Calculated properties

double perovskite Sr₂NiWO₆ in No. 87
functional: r²SCAN+U
volume per atom: 12 Å³ per atom
lab value: volume 12.22 Å³/atom (diffraction)